First-principles data

wurtzite GaN (space group P63mc)
functional: PBE0@PBE
computed smallest direct gap: 3.854 eV
expt.: band gap 3.5 eV (wurtzite)

monoclinic ordered Sb2S1.5Se1.5 (space group No. 11), biaxially strained by +1% in the (001) plane
functional: rSCAN
computed smallest direct gap: 1.152 eV
expt.: Sb2S1.5Se1.5 (alloy, Pnma): band gap 1.33 eV (nanostructure, optical absorption)